DFT results

PBEsol run on K4OCl2 (space group I4/mmm) finished: formation enthalpy = -1.58 eV per atom
rev-vdW-DF2 run on CsKCd2SPo2 (space group Cm), +1.2% biaxial strain in the (001) plane finished: strain-induced change in total energy = 0.958 meV per atom, average in-plane stress (tensile positive) = 0.339 GPa
mBEEF run on FrKBrCl (space group P2/m) finished: formation enthalpy = -2.11 eV per atom
LDA run on Be6TeO5 (space group P31m) finished: electron effective mass m* = 0.69 mₑ
rVV10 run on HfSSe (space group P3m1), biaxial ε∥ = -1.6%, (0001) plane finished: strain-induced change in total energy = 5.834 meV per atom, average in-plane stress (tensile positive) = -2.475 GPa
PBEsol run on Mg6TiO8 (space group Fm-3m), [001] axis strained uniaxially by +0.75% finished: calculated minimum direct band gap = 3.672 eV
r²SCAN run on TaIrGe (space group F-43m) finished: mass density = 13.79 g/cm^3, average nearest-neighbour interatomic distance = 2.593 Å, a-axis lattice constant = 5.987 Å, mean Ge-site bond distance (CN = 4) = 2.593 Å; vs experimental value: a = 5.965 Å (powder X-ray diffraction)
r2SCAN+SOC run on Ag2ZnSnS4 (space group Pc) finished: volume = 23.0 Å³ per atom
r²SCAN run on NbTiGeSi3 (space group C2) finished: volume = 14.7 Å³ per atom
r2SCAN+D3(BJ) run on W2MoS6 (space group Cm), +2.4% biaxial strain in (001), no Poisson relaxation (remark: without LO-TO splitting) finished: top zone-centre optical mode = 448 1/cm
BEEF-vdW run on AuB (space group I4/mmm) finished: density of states within about 0.2 eV of the Fermi energy = 0.273 states/eV per atom, Fermi velocity averaged over the Fermi surface = 9.822 10⁵ m/s, directionally averaged bare plasma frequency = 6.958 eV, ab-plane unscreened plasma frequency = 7.835 eV, ħω_p,c = 4.741 eV, bulk resistivity × MFP, directional mean = 10.24 10⁻¹⁶ Ω m²
MACE-MPA-0 (machine-learned potential) run on CaPtGe (space group P6_3/mmc) finished: bulk modulus = 65 GPa